Calculated properties

[rigid-ion Morse (force field)] ScAlO3 perovskite (space group Pnma), +1.5% uniaxial strain along [001]: volume per atom = 10 A^3/atom [experimental value: unstrained ScAlO3 (Pnma): volume 9.30 Å³/atom (293 K, diffraction)]
[Buckingham (force field)] rutile titanium dioxide, [001] axis strained by +2%, remaining dimensions unchanged: strain-induced change in total energy = 5.423 meV per atom, σ_uniaxial (tensile > 0) = 8.427 GPa
[PET-OMat-S (machine-learned potential)] IrCeAs (space group P63/mmc): enthalpy of formation = -1.0 eV/atom
[DFT-LDA] K2Ca2AsBi (space group P4mm): volume per atom = 34 A^3/atom
[PET-OMat-S (machine-learned potential)] MgAg2In (space group Fm-3m), on the lattice of MgAg2Cd: compression modulus = 75 GPa
[DFT (PBE)] lead hafnate (space group P4mm), uniaxial strain ∥ [001]: -0.8%: calculated minimum direct band gap = 2.623 eV [experimental value: unstrained PbHfO3 (perovskite, Pbam): band gap 3.4 eV (optical measurement)]
[PBEsol+U] Ru2PbSrO6 (space group Fm-3m): density of electronic states g(E) within roughly 0.2 eV on either side of the Fermi level = 0.523 states/eV per atom, spin polarisation in the vicinity of the Fermi level = 14.56 %, max. atomic spin moment m_s = 1.176 μB
[MACE-MPA-0 (machine-learned potential)] Sn2Cu3Co3 (space group Pmm2): compression modulus = 134 GPa